At the r²SCAN+SOC level, intermetallic LaPt$_4$Al$_3$ [R$\bar{3}$m, rhombohedral] (+2.25% (11$\bar{2}$0) biaxial strain, out-of-plane dimension fixed) shows a theoretical band gap of 0.00 eV. At the HISS level, Zr$_2$AlC (zirconium aluminum carbide) [P6$_3$/mmc, hexagonal] (in the unit cell of Ti$_2$AlC) shows a theoretical band gap of 0.00 eV. Measurements on unstrained FeGe (hexagonal kagome (CoSn type), P6/mmm) find a band gap of 0 eV (metallic, no gap). At the HISS level, hexagonal FeGe [P6/mmm] (-3% biaxial strain in the (10-10) plane) shows a theoretical band gap of 0.00 eV. According to PBEsol, K2AcAlSe4 [P2/m] has a theoretical band gap of 0.69 eV. According to HSE06, SrLaPSe [R3m, rhombohedral] (-0.8% isotropic strain within the (0001) plane) has a theoretical band gap of 1.56 eV. At the LAK level, intermetallic Ti$_2$Cr [Cmcm, orthorhombic] (-1% isotropic strain within the (001) plane) shows a theoretical band gap of 0.00 eV. According to r2SCAN, Ca$_6$SnO$_8$ (calcium tin oxide) [Fm$\bar{3}$m, cubic] (under 4.5 GPa) has a theoretical band gap of 3.99 eV. According to MS-PBEl, intermetallic NbCdGa$_2$ [P4/mmm, tetragonal] (in the unit cell of HfCdGa$_2$) has a theoretical band gap of 0.00 eV.